Simulation summary

## tetragonal BaBi2Mn2 (space group I4/mmm), at 0.5 GPa
optB86b-vdW results
maximum spin magnetic moment on a single atom: 3.674 μ_B
experiment: BaBi2Mn2 (ThCr2Si2-type, I4/mmm) at ambient pressure: ordered moment 3.83 μB (single crystal, for Mn, 4 K, single-crystal neutron diffraction)

## tetragonal Cs2F5Ni (space group P4/mmm)
PBEsol+U results
maximum spin magnetic moment on a single atom: 2.323 μ_B

## K2MoF5 (space group P4/mmm)
LDA results
remark: not the ground state
maximum spin magnetic moment on a single atom: 1.954 μ_B

## orthorhombic ordered RbVBr2.5Cl0.5 (space group Amm2)
HISS results
remark: not the ground state
maximum spin magnetic moment on a single atom: 2.665 μ_B

## trigonal F6LiRu (space group P312), +2% biaxial strain in the (11-20) plane
BLYP results
maximum spin magnetic moment on a single atom: 2.058 μ_B

## rhombohedral F6NiPb (space group R-3)
LDA+U results
maximum spin magnetic moment on a single atom: 1.806 μ_B

## trigonal I6TiV (space group P-31m), on the lattice of ZrVI6
v2-sregTM results
maximum spin magnetic moment on a single atom: 2.269 μ_B

## monoclinic HfO7Si2V (space group C2)
AM05 results
maximum spin magnetic moment on a single atom: 2.627 μ_B

## trigonal BiF6InV (space group P3)
TASK results
maximum spin magnetic moment on a single atom: 2.782 μ_B

## monoclinic CrCu2O4Sc (space group C2/m)
HSE06 results
maximum spin magnetic moment on a single atom: 2.892 μ_B

## tetragonal AlFe2MoN (space group P4/mmm)
HSE06 results
remark: doubtful
maximum spin magnetic moment on a single atom: 2.501 μ_B

## rhombohedral AlCl6Ru (space group R-3m), -2% uniaxial strain along [0001]
r²SCAN results
remark: not the ground state
maximum spin magnetic moment on a single atom: 0.748 μ_B

## Na2AuCoO4 (space group Pm)
mBEEF results
maximum spin magnetic moment on a single atom: 1.619 μ_B

## BaMnSO (space group P21/m), +2% biaxial strain in the (010) plane, other dimensions held
r2SCAN+rVV10 results
maximum spin magnetic moment on a single atom: 3.890 μ_B
energy difference ΔE with respect to the unstrained lattice: 7.906 meV per atom
average of the two in-plane principal stresses (tension taken as positive): 3.011 GPa

## rhombohedral BiFeO3 (space group R3c), -0.5% uniaxial strain along [0001]
PBEsol results
maximum spin magnetic moment on a single atom: 3.517 μ_B
energy difference ΔE with respect to the unstrained lattice: 0.117 meV per atom
uniaxial stress (+ tensile, − compressive): -0.609 GPa
experiment: unstrained BiFeO3 (R3c): ordered moment 3.8 μB (for Fe, approximate)

## orthorhombic copper metasilicate (space group Pmma), -3% uniaxial strain along [010]
r2SCAN+D3(BJ) results
remark: not the ground state
maximum spin magnetic moment on a single atom: 0.719 μ_B
energy difference ΔE with respect to the unstrained lattice: 11.89 meV per atom
uniaxial stress (+ tensile, − compressive): -11.33 GPa